[PBEsol] intermetallic V2Ni9Ga (space group No. 123), Zn atom occupying a Ga lattice site, 1 in 4: D(E) averaged from about 0.4 eV below to about 0.4 eV above E_F = 1.031 states/eV per atom, maximum atom-resolved spin moment = 0.000 Bohr magnetons
[HSE06] ordered Sn0.0625Si0.9375 (space group No. 25): theoretical width of the largest electronic gap close to E_F = 0.852 eV, theoretical energy gap between occupied and unoccupied states = 0.852 eV
[PBEsol] Hf3ZrMo4Si4 (space group Pm): ΔH_f = -0.75 eV atom⁻¹
[r2SCAN] ordered Ta0.5Nb1.5O5 (space group No. 1), neutral Nb vacancy (site 2 of 3), 28-atom cell, from the pure elements: formation energy = 13.58 eV
[PBEsol] intermetallic MgTiCu4In2 (space group No. 123), vanadium atom occupying a Ti lattice site, 1 in 4: ΔE_sub = 1.21 eV
[revPBE0] magnesium gallium oxide (Mg3Ga2O6) (space group No. 160): theoretical width of the largest electronic gap close to E_F = 4.993 eV, theoretical energy gap between occupied and unoccupied states = 4.993 eV
[r2SCAN+D3(BJ)] Sb2STe2 (space group No. 166), two-dimensional (2D) nanosheet, 1 layer: electron affinity χ = 4.13 eV
[r2SCAN] Rb2LiCrBr6 (space group P-3m1), (10-10) surface, 18.9 Å film: maximum atom-resolved spin moment = 2.959 Bohr magnetons
[PBEsol] aluminum antimonide (space group No. 136): volume per atom = 30.7 Å³/atom; vs experimental value: AlSb (F-43m): volume = 28.86 Å³/atom (diffraction)
[r2SCAN+rVV10] intermetallic Ni3Ag3Sn2 (space group No. 25), neutral Sn vacancy (site 2 of 2), 32-atom cell: D(E) averaged from about 0.4 eV below to about 0.4 eV above E_F = 0.613 states/eV per atom
[HISS] antipolar orthorhombic zirconium dioxide: theoretical E_g = 6.29 eV; vs experimental value: ZrO2 (phase not stated): band gap = 5.8 eV (gate oxide)
[SevenNet-l3i5 (machine-learned potential)] titanium ruthenium boride (Ti2RuB2) (space group No. 127), neutral Ru-on-Ti antisite defect, 30-atom cell, from the pure elements: formation energy = 1.36 eV
[PBEsol] intermetallic Nb2Pt2Ag5Pd3 (space group No. 8): ΔH_f = -0.16 eV atom⁻¹
[BEEF-vdW] intermetallic FePd7 (space group No. 139), neutral Pd vacancy (next to 2 Fe and 10 Pd), 32-atom cell, Fe-rich (remark: doubtful: it includes the strain energy of another functional's geometry): formation energy = 0.84 eV
[PBEsol] A15 trimolybdenum silicide, Ga atom occupying a Mo lattice site, 1 in 24: D(E) averaged from about 0.4 eV below to about 0.4 eV above E_F = 0.503 states/eV per atom
[HISS] calcium iridium nickel antimonide (Ca2IrNi4Sb3) (space group No. 21): D(E) averaged from about 0.4 eV below to about 0.4 eV above E_F = 0.549 states/eV per atom
[r2SCAN] uranium platinum carbide (U2PtC2) (space group No. 139), (110) facet, 9.8 Å film: magnetization M = 0.67 μB/atom
[r2SCAN] D022 TaPd3, Ir atom occupying a Ta lattice site, 1 in 9: unit-cell edge length a = 3.897 Å, length of lattice vector c = 7.968 Å, average distance from the dopant site to its 12 nearest neighbors = 2.782 Å, relative change in volume per atom = -0.374 %
[r2SCAN] MgY2Ni9 (space group R3m): unit-cell edge length a = 4.873 Å, length of lattice vector c = 23.78 Å, crystal density = 7.439 g cm⁻³, average nearest-neighbour interatomic distance = 2.511 Å, avg. distance from Y to its 15 NNs = 2.947 Å
[PBEsol] intermetallic Ti3Cu (space group No. 221): D(E) averaged from about 0.4 eV below to about 0.4 eV above E_F = 1.463 states/eV per atom
[PBEsol] terbium cobalt iodide (Tb2Co2I) (space group No. 194), neutral I vacancy, 30-atom cell, from the pure elements: formation energy = 3.47 eV
[PET-OMat-S (machine-learned potential)] copper silver titanium telluride (Cu3AgTiTe4) (space group No. 23): B_0 = 46 GPa
[r2SCAN] barium molybdenum oxide (Ba3MoO6) (space group No. 12), (010) facet, 12.1 Å film (remark: doubtful: the cells may differ in a second way, such as a distortion that only some of them made, so their differences needn't come from the stated change): ionization potential = 4.73 eV
[BLYP] intermetallic Ca2Ir2GaAl(001) surface (space group No. 15), 8.3 Å film: D(E) averaged from about 0.2 eV below to about 0.2 eV above E_F = 0.530 states/eV per atom
[SevenNet-l3i5 (machine-learned potential)] K2PdF3Cl (space group No. 38), neutral Pd vacancy, 28-atom cell, from the pure elements: formation energy = 2.18 eV
[PBEsol] KNaTeBr6 (space group P312), neutral Na interstitial, 27-atom cell: cell spin magnetic moment = 1 Bohr magnetons, maximum atom-resolved spin moment = 0.129 Bohr magnetons
[HSE06] Ga8N3P3Sb2 (space group Pm), neutral N interstitial, 32-atom cell, from the pure elements (remark: doubtful: it includes the strain energy of another functional's geometry): formation energy = 1.55 eV
[HSE06] intermetallic Pt3Cu4(100) surface (space group No. 139), 6.8 Å film: D(E) averaged from about 0.2 eV below to about 0.2 eV above E_F = 0.354 states/eV per atom
[PBEsol] intermetallic EuGa(001) surface (space group No. 12), 15.7 Å film: magnetization M = 3.50 μB/atom
[PBEsol] Ag7Cu (space group Fm-3m), neutral N interstitial, 32-atom cell, from the pure elements (remark: doubtful): formation energy = 2.78 eV
[AM05] lanthanum gold oxide (LaAuO) (space group No. 129), (101) facet, 3.5 Å film: electron affinity χ = 2.06 eV
[HSE06] Cd2Si2SbAs3 (space group No. 5): Debye temperature from elastic wave velocities = 286.2 K